Computed values

Task: estimate the optB88-vdW result for MgZn3S2Se2 (P3m1) (+3% uniaxial strain along [1-100], other dimensions held).
Answer: calculated minimum vertical band gap 1.649 eV

Q: What does optB88-vdW give for MnFe2Pd3Ni6 (Pmm2, orthorhombic) (+1.6% biaxial strain parallel to (001))?
A: The mean density of states in a window of roughly ±0.4 eV centred on EF is 0.869 states/eV per atom, the spin polarisation near the Fermi level is -44.98 % and the maximum local spin moment is 3.498 μB.

Q: What does PBE give for Pt2Si3 (P6_3/mmc, hexagonal) (-1.6% biaxial strain parallel to (0001))?
A: The unit-cell parameter a is 3.876 Å, the lattice parameter c is 12.21 Å, the ρ is 9.921 g/cc, the avg. NN distance rNN is 2.457 Å, the d_min(Si–first shell) is 2.416 Å and the longest center-to-vertex distance in the Si coordination polyhedron is 2.623 Å.
In the lab, Pt2Si3 (P63/mmc) shows a = 3.841, c = 11.924 Å (film, X-ray diffraction).

Task: estimate the SevenNet-l3i5+D3(BJ) (machine-learned potential) result for BiScAl2O6 (I-42m, tetragonal).
Answer: E_form -2.67 eV atom⁻¹

Task: estimate the MACE-MPA-0+D3(BJ) (machine-learned potential) result for W3MoTeSe7 (Pm, monoclinic) (+1.5% biaxial strain parallel to (001)).
Answer: strain energy per atom 6.232 meV per atom and direction-averaged in-plane stress σip (positive for tension) 3.057 GPa

Q: What does PBEsol give for AgBiSeTe (R3m, rhombohedral) (+2.4% biaxial strain parallel to (11-20))?
A: The atomic volume is 32.4 Å³ per atom.

Task: estimate the PBEsol result for Ba3CaTa2O9 (P63/mmc).
Answer: E_form -3.13 eV atom⁻¹

Task: estimate the PBE result for a sheet of InAsS4 (+4% biaxial strain in its plane) (remark: doubtful: the average over energy may be far from the value at the Fermi level itself, and can even change the other way).
Answer: mean density of states in a window of roughly ±0.2 eV centred on EF 0.428 states/eV per atom

Q: What does PBE give for Mo3P (I-42m, tetragonal) (ε_[001] = -0.75%, uniaxial)?
A: The mean density of states in a window of roughly ±0.4 eV centred on EF is 0.666 states/eV per atom.

Q: What does PBE+D3(BJ) give for NbSSe (P-6m2, hexagonal)?
A: The atomic volume is 19.3 Å³ per atom.

Task: estimate the LDA result for Zn2HfGeO6 (R3, rhombohedral).
Answer: directional harmonic mean hole mass ⟨1/mh*⟩⁻¹ 3.671 m_0

Q: What does PBEsol give for Pb2ZrTiO6 (Amm2, orthorhombic) (ε_[100] = -2%, uniaxial)?
A: The unit-cell parameter a is 3.936 Å, the unit-cell edge length b is 8.007 Å, the lattice parameter c is 8.546 Å, the ρ is 8.009 g/cc, the avg. NN distance rNN is 2.030 Å and the d_min(Pb–first shell) is 2.449 Å.

Q: What does HSE06 give for ordered Zr0.75Hf0.25O2 (P-4m2, tetragonal)?
A: The calculated band-gap energy is 5.83 eV.

Q: What does PET-OMat-S (machine-learned potential) give for Al8N5P3 (P3m1, trigonal)?
A: The E_form is -0.87 eV atom⁻¹.

Q: What does PBEsol give for YSc2N3 (P-3m1) (+2% uniaxial strain along [0001]) (remark: doubtful: the k-mesh, or the interpolation on it, may be too coarse; without LO-TO splitting)?
A: The highest phonon wavenumber at q = 0 (without LO–TO splitting) is 602 cm^-1.

Task: estimate the PBE result for Au3Pd4Sn2 (P-3m1, trigonal) (remark: doubtful).
Answer: mean density of states in a window of roughly ±0.2 eV centred on EF 0.703 states/eV per atom